## Co3TlN in Pm-3m
PBE results
bulk modulus: 186 GPa

## L12 NbZn3 in Pm-3m
r2SCAN results
bulk modulus: 135 GPa

## ordered In0.2Ga0.8Sb in I-4m2
PET-OMAD-S+D3(BJ) (machine-learned potential) results
bulk modulus: 52 GPa

## AlAsO4 in P3_221
SevenNet-l3i5 (machine-learned potential) results
bulk modulus: 31 GPa
observed: bulk modulus = 36 GPa (low-quartz type, single crystal, single-crystal X-ray diffraction in diamond-anvil cell)